First-principles data

hexagonal Cl₃La, (0001) plane strained biaxially by -1.6% by HSE06 -> theoretical band gap 5.8 eV; vs lab value: unstrained Cl3La (P63/m): optical gap 6.53 eV (10 K, luminescence excitation spectrum)
CdSb₂Sn [P3m1], uniaxial [0001] strain of +3% by SevenNet-0 (machine-learned potential) -> volume 37 Å³/atom
NbReS4, sheet, +1.6% biaxial strain in its plane by PBE -> mean electron effective mass 1.09 m_e
MnTe₂ [Pa3̄] by PBEsol (remark: doubtful) -> density of states within about 0.4 eV of the Fermi level 0.856 states/eV per atom
γ-CuI [F-43m] by revTPSS -> bulk modulus 44 GPa; vs lab value: bulk modulus 36.6 GPa (powder, high-pressure neutron diffraction)
Ta6C2N [P312], -1.5% biaxial strain in the (0001) plane by PBE -> strain normal to the (0001) plane 1.215 %
ordered Cd₀.₅Zn₀.₅S [P6₃mc], (101̄0) plane strained biaxially by -2% by LDA -> volume 21 Å³/atom
GaAl4P5 [Imm2], at 1 GPa by HSE06@PBE -> theoretical smallest direct gap 2.320 eV
CoNi3Ge2Si2 [Pm], -2.25% biaxial strain in the (001) plane by PET-OMat-S (machine-learned potential) -> volume 13 Å³/atom
NiCu [Pm-3m] by PBE (remark: doubtful) -> density of states within about 0.2 eV of the Fermi level 1.314 states/eV per atom
Hf2ZrTiN4Br4, sheet by LDA (remark: doubtful) -> ionization energy 6.6 eV
Mo3WS8 [Pmm2], +0.8% biaxial strain in the (010) plane by GFN1-xTB (tight binding) (remark: doubtful: it relaxed to a cell whose proportions differ from the given one's by over 8%) -> hole mass (harmonic mean over directions) 0.908 m_e, energy relative to the unstrained cell 1.389 meV/atom, mean in-plane stress, positive in tension 1.562 GPa
MoNb₂O₈Zr [Pmm2] by revPBE -> theoretical band gap 0.0 eV
O₅TiW [Amm2], uniaxial [001] strain of +4.5% by PBE -> lattice constant a 3.770 Å, lattice constant b 3.745 Å, lattice constant c 13.42 Å, density 5.463 g/cm³, mean distance to the nearest neighbour 1.882 Å, shortest distance from O to its first shell of neighbours 1.797 Å
S₅SeZn₆ [P4̄m2], uniaxial strain ∥ [110]: +4.5%, transverse dimensions constant by PET-OMat-S (machine-learned potential) -> energy relative to the unstrained cell 12.10 meV/atom, uniaxial stress, positive in tension 4.048 GPa
O₄TiW [Pmn2₁], pressurized to 4 GPa by vdW-DF-cx -> density of states within about 0.4 eV of the Fermi level 0.410 states/eV per atom